1. CeAuIn (F-43m): r2SCAN meta-GGA volume 27 Å^3/atom [lab value: CeAuIn (P-62m): volume 24.27 Å³/atom (diffraction)]
2. RaNbO3 (Pm-3m): anisotropic Eliashberg theory in r2SCAN r2SCAN superconducting critical temperature from the anisotropic Eliashberg equations 0.0 K